LaScN2 (lanthanum scandium nitride) [Cmmm] | PBEsol | E_form: -1.48 eV per atom
Sc-Nb-Mn compound ScNb2Mn3 [P4/mmm], at 4 GPa | HSE06 (remark: doubtful: the cells may be in different spin or electronic states, so their differences needn't come from the stated change; without LO-TO splitting) | highest phonon wavenumber at q = 0 (without LO–TO splitting): 243 1/cm
Ta-W-Co compound Ta3W2Co [P4/mmm], on the lattice of Ta3W2Mo | PBEsol | lowest optical phonon frequency at Γ (imaginary shown as negative): 65.05 1/cm
BeZnSe2 (beryllium zinc selenide) [P3m1], -1.5% uniaxial strain along [0001] | r2SCAN | calculated smallest direct gap: 2.977 eV
Cs2KSc3Te6 (cesium potassium scandium telluride) [C2/m] | r2SCAN | mass per unit volume: 4.728 g/cm3 | mean nearest-neighbour (NN) spacing: 3.142 Å | unit-cell edge length a: 7.523 Å | b-axis lattice constant: 13.02 Å | length of lattice vector c: 8.996 Å | conventional unit cell angle β: 106.1 degrees
Ba2Br2O2Zn [C2/m], on the lattice of Sr2ZnO2Br2 | r²SCAN+D3(BJ)-ATM | ε(0): 8.7
LiAl2TaO6 (lithium aluminum tantalum oxide) [Pnnm] | LDA | calculated energy gap: 3.50 eV
Al2BN3 [Cmc2_1] | DSH | calculated energy gap: 6.85 eV
LuScIn4S8 (lutetium scandium indium sulfide) [C2/m], -2% biaxial strain in the (010) plane | HSE06 | calculated energy gap: 0.00 eV
silver hexafluoroantimonate (AgSbF6) [R-3] | PBEsol+D3(BJ) | lowest optical phonon frequency at Γ (imaginary shown as negative): 74.53 1/cm
ordered Hf0.5Zr0.5N [P6_3/mmc] | HSE06 (remark: doubtful: it includes the strain energy of another functional's geometry) | E_form: -1.87 eV per atom
B5NP3Sb [R3m] | LDA | average DOS within approximately ±0.2 eV of the Fermi level: 0.075 states/eV per atom
AsRhSe [P2_13], +1.5% biaxial strain in the (111) plane | r2SCAN | lowest optical phonon frequency at Γ (imaginary shown as negative): 125.7 1/cm | mean clamped-ion dielectric constant: 19.23 | long-wavelength refractive index n∞ averaged over polarisation directions: 4.385
Be2Cd3S4Te [R3m] | PET-OMat-S+D3(BJ) (machine-learned potential) | G_VRH: 17.11 GPa | Young's modulus (Voigt–Reuss–Hill average): 47.01 GPa | elastic tensor component C11: 84.00 GPa | elastic tensor component C12: 44.15 GPa | elastic tensor component C13: 45.53 GPa | elastic tensor component C33: 130.3 GPa
La-Ag-Zn compound La4Ag3Zn [P4/mmm], at 8 GPa | HSE06 | mean atomic volume: 24.7 Å3/atom
AsPt5Si [P4/mmm] | HSE06 | calculated energy gap: 0.00 eV
Zr-Ni-Al compound ZrNi6Al [P4/mmm], at 4 GPa | r2SCAN | average DOS within approximately ±0.2 eV of the Fermi level: 0.692 states/eV per atom
B2NP [P3m1] | PBEsol | electron effective mass: 0.41 mₑ
Ca2Rh3As (calcium rhodium arsenide) [R-3m] | HSE12s (remark: without LO-TO splitting) | highest phonon wavenumber at q = 0 (without LO–TO splitting): 270 1/cm
NbO-type tungsten mononitride | LAK | mean atomic volume: 11.8 Å3/atom [expt.: WN (P-6m2): volume = 10.23 Å³/atom (diffraction)]
La-In-Ag-Zn compound La6InAgZn4 [I4/mmm], +2.4% uniaxial strain along [001] | PBEsol | lowest optical phonon frequency at Γ (imaginary shown as negative): 27.81 1/cm
C3Ge2 [R3m] | HSE06 | mean atomic volume: 10.7 Å3/atom
Y-Ti-Ru compound Y3TiRu4 [P4/mmm] | PBEsol (remark: doubtful) | average DOS within approximately ±0.2 eV of the Fermi level: 0.716 states/eV per atom
Ta-Tl compound Ta3Tl [P4/mmm], at 4.5 GPa | PBEsol (remark: without LO-TO splitting) | highest phonon wavenumber at q = 0 (without LO–TO splitting): 189 1/cm
ordered Hf0.75Zr0.25C [Pmmm], on the lattice of Hf3TaC4 | LDA | average DOS within approximately ±0.2 eV of the Fermi level: 0.134 states/eV per atom
Ta-Cu-Al compound TaCu5Al4 [P4/mmm] | PET-OMat-S (machine-learned potential) | G_VRH: 41.99 GPa | Young's modulus (Voigt–Reuss–Hill average): 114.0 GPa | elastic tensor component C11: 158.1 GPa | elastic tensor component C12: 119.9 GPa | elastic tensor component C13: 124.9 GPa | elastic tensor component C33: 148.5 GPa
Pd-Ga-Al compound Pd2GaAl2 [P-3m1] | r²SCAN+D3(BJ) | E_form: -0.71 eV per atom
CeFeGe3 (cerium iron germanide) [I4mm], -1% uniaxial strain along [001] | r2SCAN (remark: doubtful: the average over energy may be far from the value at the Fermi level itself, and can even change the other way) | average DOS within approximately ±0.2 eV of the Fermi level: 0.852 states/eV per atom
BeMg3Te4 (beryllium magnesium telluride) [Cm] | r²SCAN-L | E_form: -0.83 eV per atom
Mo-Cu-Al compound Mo2CuAl [P4/mmm] | r²SCAN+rVV10 | mean atomic volume: 14.3 Å3/atom
Ag2CdZrS4 [I-42m], -0.5% biaxial strain in the (100) plane | HSE06 | length of lattice vector c: 11.67 Å | mass per unit volume: 4.575 g/cm3 | mean nearest-neighbour (NN) spacing: 2.474 Å | minimum first-shell distance around S: 2.420 Å | maximum distance from S to its first-shell neighbors: 2.571 Å | strain perpendicular to the (100) plane: 0.758 %
Y-Pt-Ni compound YPtNi [Imma] | LDA (remark: doubtful: the average over energy may be far from the value at the Fermi level itself, and can even change the other way) | average DOS within approximately ±0.2 eV of the Fermi level: 0.553 states/eV per atom